First-principles data

| compound | symmetry | case | theory | result | experiment |
|---|---|---|---|---|---|
| BaTaO3 | Pm-3m | +2% biaxial strain in the (111) plane | MACE-MPA-0 (machine-learned potential) | cell volume per atom 14.4 A^3/atom | - |
| ZrSnS3Se | P3m1 | -0.75% uniaxial strain along [1-100] | PBE+D3(BJ) | strain averaged over the two transverse directions 0.174 % | - |
| SrZn2Sb2 | P-3m1 | - | RPBE | electronic density of states near the Fermi level (within about 0.2 eV) 0.037 states/eV per atom | - |
| 1T-PtSe2 | - | - | rev-vdW-DF2 | electronic density of states near the Fermi level (within about 0.2 eV) 0.213 states/eV per atom; ⟨vF⟩ 3.938 10⁵ m/s | - |
| ordered Zr0.25Ti0.75Si | Pm | - | LAK | cell volume per atom 15.8 A^3/atom | - |
| RuO4 | C2/c | +0.75% biaxial strain in the (100) plane | rev-vdW-DF2 | me* 2.47 m₀ | - |
| Hg6SeS2Te3 | P31m | - | Stillinger-Weber (force field) | minimum optical phonon frequency ω_min at the Γ point (imaginary modes negative) 43.66 cm⁻¹ | - |
| Y3AlO6 | Cm | - | MACE-MPA-0 (machine-learned potential) | minimum optical phonon frequency ω_min at the Γ point (imaginary modes negative) 77.99 cm⁻¹ | - |
| SnSiC2 | P-4m2 | - | GGA-PBE | εs 12.5 | - |
| PbZrO3 | Amm2 | - | r²SCAN | cell volume per atom 14.7 A^3/atom | volume = 14.36 Å³/atom (diffraction) |
| Al | Fm-3m | - | GGA-PBE | single-crystal elastic constant C44 35.49 GPa; Poisson's ratio (Voigt–Reuss–Hill average) 0.313; longitudinal sound speed in the polycrystalline material 6.681 km/s; isotropic aggregate VS 3.488 km/s; Debye temperature ΘD from the average sound velocity 457.2 K | C44 = 28 GPa (fcc, single crystal, 298 K), Poisson's ratio = 0.34 (pure, soft), longitudinal speed of sound = 6374 m/s, or 6.374 km/s (isotropic, derived from tabulated elastic moduli), transverse speed of sound = 3.111 km/s (298 K, quasi-isotropic), Debye temperature = 390 K (fcc, 298 K) |
| Ti5Te4 | I4/m | at 2 GPa | PET-OMat-S (machine-learned potential) | cell volume per atom 21.2 A^3/atom | Ti5Te4 (I4/m) at ambient pressure: volume = 21.65 Å³/atom (diffraction) |